Calculated properties

According to HSE06, a 2D sheet of Ga1 P1 (fixed GaAs cell) has a calculated energy band gap of 1.0 eV.
According to GGA-PBEsol, tetragonal Ba2 O6 Ru1 Sn1 (space group P4/mmm, No. 123) (under biaxial strain of +1% in the (001) plane, other dimensions fixed) has a calculated energy band gap of 0.0 eV.
At the GW (G0W0@PBEsol) level, B2 NaI shows a calculated energy band gap of 4.1 eV. Experimentally, NaI (Fm-3m) has a band gap of 5.89 eV.
According to PBEsol+D3(BJ), monoclinic Cu1 In2 Sn1 (space group C2/m, No. 12) (at 0.5 GPa) has a calculated energy band gap of 0.0 eV.
According to GGA-PBEsol, trigonal C1 Hf1 N1 V1 (space group P3m1, No. 156) has a calculated energy band gap of 0.0 eV.
According to LDA, orthorhombic BaTiO₃ has a calculated energy band gap of 2.1 eV. As measured, BaTiO3 (perovskite, P4mm) has a band gap of 3.3 eV (approximate).
At the r²SCAN level, KBiZr2O6 (space group C2/m) (+0.75% biaxial strain in the (010) plane) shows a calculated energy band gap of 3.3 eV.
At the TASK level, M'-YTaO₄ (at 7.5 GPa) shows a calculated energy band gap of 5.1 eV. Experimentally, YTaO4 (P2/c) at ambient pressure has a band gap of 5.1 eV (powder, absorption edge and luminescence excitation).